* Lu3Ta2O9(OH) (space group Pc, No. 7): r2SCANh cell volume per atom 11.5 Å³/atom
* MnPt(CN)2 (space group C2/m): r2SCAN meta-GGA cell volume per atom 12.2 Å³/atom
* YF3 (space group Cmcm): r2SCAN meta-GGA cell volume per atom 11.9 Å³/atom; vs measured: YF3 (Pnma): volume 11.96 Å³/atom (diffraction)
* Yb3Ga4Al5 (space group P4/mmm, No. 123): r2SCAN meta-GGA cell volume per atom 18.4 Å³/atom
* CuVF8 (space group P-1, No. 2): r2SCAN+U cell volume per atom 13.3 Å³/atom
* EuRh4As3 (space group P4/mmm, No. 123): r2SCAN meta-GGA cell volume per atom 17.6 Å³/atom
* PdZn (space group P213, No. 198), nonmagnetic calculation: r2SCAN meta-GGA cell volume per atom 14.4 Å³/atom; vs measured: PdZn (P4/mmm): volume 14.06 Å³/atom (diffraction)
* CdPtF6 (space group R-3, No. 148): r2SCAN meta-GGA cell volume per atom 13.8 Å³/atom; vs measured: volume 13.82 Å³/atom (diffraction)
* Fe3Co4Ga (space group Im-3m, No. 229): r2SCAN meta-GGA cell volume per atom 11.5 Å³/atom
* UPtSi (space group Pnma): DFT (PBE) cell volume per atom 18.7 Å³/atom
* LuScCo4Al2 (space group P4/mmm, No. 123): r2SCAN meta-GGA cell volume per atom 13.9 Å³/atom
* CaLaAs (space group I4/mmm, No. 139): r2SCAN+rVV10 cell volume per atom 27.7 Å³/atom
* K2NaRhH6 (space group Fm-3m): r2SCAN meta-GGA cell volume per atom 12.9 Å³/atom
* CrThS3 (space group Pnma, No. 62): r2SCAN meta-GGA cell volume per atom 20.8 Å³/atom
* Na5Ag3F8 (space group R-3m, No. 166): r2SCAN meta-GGA cell volume per atom 13.2 Å³/atom
* SiO2 (space group I-42d, No. 122): r2SCAN meta-GGA cell volume per atom 14.9 Å³/atom; vs measured: SiO2 (P3221): volume 12.56 Å³/atom (diffraction)
* NbSe2Br2 (space group C2/m, No. 12): r2SCAN meta-GGA cell volume per atom 27.4 Å³/atom; vs measured: volume 25.58 Å³/atom (293 K, diffraction)
* WICl2 (space group Cmcm, No. 63): r2SCAN+U+rVV10 cell volume per atom 29.6 Å³/atom
* LaCo2Ni3 (space group P6/mmm): DFT (PBE) cell volume per atom 14.4 Å³/atom
* YPt5 (space group F-43m, No. 216): r2SCAN meta-GGA cell volume per atom 17.4 Å³/atom
* Ba4Mo3O13 (space group I-43m): DFT (PBE) cell volume per atom 17.7 Å³/atom
* HfSeS (space group Pnma, No. 62): DFT (PBE) cell volume per atom 28.4 Å³/atom
* Cr2VO6 (space group P42/mnm, No. 136): r2SCAN+U+rVV10 cell volume per atom 9.6 Å³/atom
* CaLa2TiO6 (space group P21/c, No. 14): DFT (PBE) cell volume per atom 13.8 Å³/atom